Formula; Symmetry; System; observed; Functional; Remark; Result
orthorhombic SnGeSSe; Pmc21; -; -; PW91; -; calculated direct band gap 0.793 eV
Fe2O3; R-3c; -; Fe2O3 (hematite, R-3c): ordered moment = 4.9 μB (for Fe, bulk); LDA; not the ground state; max. atomic spin moment m_s 0.466 μB
γ-TiH; P42/mmc; under biaxial strain of +3% in the (001) plane, other dimensions fixed; -; PBE; without LO-TO splitting; highest optical phonon frequency at Γ 1335 1/cm
tetragonal ZrPbSr2O6; P4/mmm; -; -; PBEsol; -; "a-axis length 4.185 Å; cell length c 8.322 Å; density 6.490 g cm⁻³; mean NN distance 2.246 Å; minimum first-shell coordination distance d_min of O 2.039 Å; maximum first-shell bond length around oxygen 2.121 Å"
rock-salt ZrC; Fm-3m; -; bulk modulus = 223 GPa (cubic, polycrystal, 293 K); AM05; -; K_0 236 GPa
Ir3Ni3Cd8; C2/m; +2.4% biaxial strain in the (010) plane; -; PBE; -; "maximum first-shell bond length around nickel 3.184 Å; lattice strain perpendicular to the (010) planes -2.639 %"
ordered GaSe0.75S0.25; -; 2D slab; -; SCAN; -; ionization potential 6.21 eV
hexagonal K6CSe; P-6m2; -; -; PBEsol; -; volume 34.5 Å³ per atom
rhombohedral Pt3TeO6; R3; -; -; PBE; doubtful: it includes the strain energy of another functional's geometry; E_form -0.15 eV/atom
GeSi2; P3m1; -; -; MACE-MPA-0 (machine-learned potential); -; E_form 0.02 eV/atom
AlTaO4; I41md; -; -; r2SCAN; -; E_form -3.21 eV/atom
rhombohedral perovskite AlBiO3; -; sheared by +5.4% between the [0001] and [1-100] axes; -; HSE06@PBE; -; calculated energy band gap 3.95 eV
rhombohedral HfSi2N4; R3m; -; -; PBEsol; without LO-TO splitting; highest optical phonon frequency at Γ 939 1/cm
tetragonal Fe; I4/mmm; under biaxial strain of -3% in the (100) plane, other dimensions fixed; Fe (bct, I4/mmm): saturation moment per atom = 2.2 μB (40 K, 0.8 nm film on MgO(001), Au capped, polarised neutron reflection); PBEsol; -; net magnetization 0.00 μB/atom
spinel Ni2MnO4; -; -; -; PBE+U; -; calculated E_CBM − E_VBM over the mesh k-points only (may exceed the true E_g, taken as 0 if below 0.1 eV) 0.00 eV
Ta4GeC3; P-43m; +1% uniaxial strain along [001]; -; PET-OMAD-S (machine-learned potential); -; "energy difference ΔE with respect to the unstrained lattice 0.702 meV per atom; uniaxial stress σ (positive in tension) 1.468 GPa"
rhombohedral SnPbSTe; R3m; -1.2% biaxial strain parallel to (11-20); -; PET-OMat-S (machine-learned potential); -; "energy difference ΔE with respect to the unstrained lattice 1.577 meV per atom; mean in-plane normal stress in the tension-positive convention -0.778 GPa"
trigonal Mo2SSeTe2; P3m1; -; -; SevenNet-0+D3(BJ) (machine-learned potential); -; volume 21.5 Å³ per atom
orthorhombic In4Au; Ccce; sheared by +1.5% between the [001] and [010] axes; -; r2SCAN; -; "density of electronic states g(E) within roughly 0.2 eV on either side of the Fermi level 0.375 states/eV per atom; energy difference ΔE with respect to the unstrained lattice 0.007 meV per atom; σ_shear 0.083 GPa"
In5GaAs2P4; P1; -3% uniaxial strain along [010]; -; PBEsol; -; volume 24.9 Å³ per atom
trigonal PtSeTe; P3m1; -; -; optB88-vdW; -; volume 24.2 Å³ per atom
trigonal GaInCu2O4; P-3m1; -; -; PBEsol; -; E_form -1.22 eV/atom
chalcopyrite SnZnP2; -; +1.6% biaxial strain parallel to (100); -; PET-OMAD-S+D3(BJ) (machine-learned potential); -; volume 21.9 Å³ per atom
naquite (FeSi); -; uniaxial strain ε = +1.6% along [111]; -; SevenNet-0 (machine-learned potential); -; volume 11.1 Å³ per atom
orthorhombic Ti2ZrBa3O9; Cmm2; under biaxial strain of +1.6% in the (100) plane, other dimensions fixed; -; PBEsol; -; "energy difference ΔE with respect to the unstrained lattice 6.346 meV per atom; mean in-plane normal stress in the tension-positive convention 4.930 GPa"
rhombohedral HfAl2PbO6; R32; -; -; PBEsol; doubtful: it includes the strain energy of another functional's geometry; E_form -2.70 eV/atom
SnSSe; -; sheet; -; WC; doubtful; ionization potential 5.88 eV
layered hexagonal AlN; P63/mmc; -; -; PET-MAD-S 1.6+D3(BJ) (machine-learned potential); -; ΔE relative to the WZ phase 93.22 meV per atom
pyrite-type SnO2; Pa-3; -; "SnO2 (P42/mnm): transverse speed of sound = 3.75 km/s (polycrystal, ultrasonic), Debye temperature = 570 K; SnO2 (rutile, P42/mnm): longitudinal speed of sound = 7.02 km/s"; PBEsol; -; "v_L (polycrystal) 6.865 km s⁻¹; shear sound speed (polycrystalline) 3.756 km s⁻¹; Debye temperature (elastic) 557.8 K"
monoclinic Pt4CoFe3; C2/m; uniaxial strain ε = +0.5% along [001]; -; PBE; -; "maximum first-shell bond length around platinum 2.724 Å; mean lateral strain ε_lat -0.140 %"
trigonal HfNbSTe3; P3m1; -; -; LDA; doubtful: it includes the strain energy of another functional's geometry; E_form -0.76 eV/atom
SrSbSe2Cl; -; sheet; -; PBEsol; doubtful: the gap is so narrow that the bands may be inverted; electron band mass 0.08 m_e